Simulation summary

At the HSE06@PBE level, hexagonal BN (biaxially strained by -3% in the (0001) plane, cell otherwise fixed) shows a calculated smallest direct gap of 5.148 eV. Experiment gives BN (hexagonal (layered), P63/mmc) a smallest direct gap of 6.42 eV (film, 300 K, photocurrent excitation spectroscopy).
At the PBE level, Nb8C3N5 in Pmmm (+1% biaxial strain in the (001) plane) shows a density of states within about 0.4 eV of the Fermi level of 0.429 states/eV per atom and a mean in-plane stress, positive in tension of 4.473 GPa.
According to r2SCAN, In2AlSb3 in I-4m2 has a hole mass (harmonic mean over directions) of 0.090 m_e.
According to LDA, a sheet of SnSTe has a density of states within about 0.2 eV of the Fermi level of 0.669 states/eV per atom.
According to Stillinger-Weber (force field), Cd4HgS2Te3 in Cm has a shear modulus (Hill average) of 23.16 GPa and a Young's modulus (Hill average) of 60.14 GPa.
According to PBEsol, La2CrFeO6 in R-3 (remark: doubtful) has a formation energy of -2.55 eV per atom.
According to GFN1-xTB (tight binding), Cu5Cl3Br2 in Immm has a lowest optical phonon at the zone centre (negative if imaginary) of 55.43 cm⁻¹.
According to PBE, ZrTa2N3 in C2/m (uniaxially strained by +1.5% along [001]) has a density of states within about 0.4 eV of the Fermi level of 0.396 states/eV per atom, an energy relative to the unstrained cell of 2.489 meV/atom and a uniaxial stress, positive in tension of 4.505 GPa.
At the PBE level, PdPt2Ni2 in Imm2 (remark: doubtful: it includes the strain energy of another functional's geometry) shows a formation energy of 0.01 eV per atom.
According to r2SCAN+rVV10, RuO4 in C2/c (at a pressure of 8 GPa) has a volume of 11.6 Å³ per atom.
At the LDA level, ScIn2N3 in Cmc21 (uniaxially strained by +1% along [001]) shows a calculated band gap of 1.50 eV.
At the PET-OMat-S (machine-learned potential) level, alpha-Zn3P2 in P42/nmc (biaxial ε_∥ = -3%, (100) plane) shows a volume of 18.1 Å³ per atom. In experiments on unstrained Zn3P2 (P42/nmc), the volume is 18.59 Å³/atom (diffraction).
At the PET-OMat-S (machine-learned potential) level, BeZn3Te4 in P3m1 (+3.6% shear, axes [1-100] and [0001]) shows a lowest optical phonon at the zone centre (negative if imaginary) of 34.64 cm⁻¹.
According to PBEsol, In2Al2P3Sb in Amm2 (ordered Imm2 structure) has an energy relative to the Cmm2 order of 8.646 meV/atom.
According to PBE, BaCu in P63/mmc has a calculated band gap of 0.00 eV.
At the LDA level, Sr2TaSnO6 in P4/mmm (at a pressure of 5 GPa) shows a volume of 13.0 Å³ per atom.
According to CHGNet 0.3.0 (machine-learned potential), Zr3WGe3Si5 in P2 has a volume of 16.5 Å³ per atom.
At the CHGNet 0.3.0 (machine-learned potential) level, L12 PdCu3 in Pm-3m shows a lowest optical phonon at the zone centre (negative if imaginary) of 105.1 cm⁻¹.
At the RPBE level, inverse perovskite Ba3PbO in Pm-3m (biaxial ε_∥ = -2.4%, (001) plane) shows an energy relative to the unstrained cell of 8.601 meV/atom and a mean in-plane stress, positive in tension of -1.728 GPa.
According to PBEsol, NiFe in R-3m has a lattice constant a of 2.480 Å, a lattice constant c of 12.24 Å, a density of 8.753 g/cm³ and a mean distance to the nearest neighbour of 2.480 Å. Experimentally, NiFe (tetrataenite, P4/mmm) has a density of 8.275 g/cm³ (calculated from cell).
According to PBEsol, Li2SrSnS4 in I-42m (-1.2% uniaxial strain along [100]) (remark: without LO-TO splitting) has a highest zone-center phonon frequency of 388 cm⁻¹.
According to PBEsol, Ag2Au in P63/mmc (at a pressure of 6 GPa) has a calculated band gap of 0.00 eV.
At the HSE06@PBE level, PbO in Pmn21 shows a calculated band gap of 2.60 eV. As measured, PbO (tetragonal alpha-PbO, P4/nmm) has a band gap of 1.9 eV (optical measurement).
According to r2SCAN, NaLi4VO4 in Pmmn has a largest spin moment on one atom of 1.790 μB.
At the PBE level, BP in F-43m (lattice parameters set to BAs values) shows a mean distance to the nearest neighbour of 2.086 Å and a mean distance from the P site to its 4 nearest neighbours of 2.086 Å.
According to PET-OMAD-S (machine-learned potential), CaZrIr6Si4 in P6/mmm (at a pressure of 6 GPa) has a volume of 15.3 Å³ per atom.
At the PBE+U level, MgZnAl4O8 in F-43m shows a calculated smallest direct gap of 4.701 eV.
At the HSE06 level, Ca2TiVO6 in P4/mmm (at a pressure of 4.5 GPa) (remark: doubtful) shows a largest spin moment on one atom of 0.768 μB.
At the PBE level, PbSiO3 in Pm-3m shows a mean electron effective mass of 0.28 electron masses.
According to GFN1-xTB (tight binding), GeSi2N4 in Pm (+1.5% biaxial strain in the (100) plane) has a hole mass (harmonic mean over directions) of 1.904 m_e, an energy relative to the unstrained cell of 4.771 meV/atom and a mean in-plane stress, positive in tension of 4.293 GPa.
At the rev-vdW-DF2 level, PbSnS3 in R3m shows a volume of 24.5 Å³ per atom.
At the r2SCAN level, CeRu4P12 in Im-3 shows a volume of 15.4 Å³ per atom.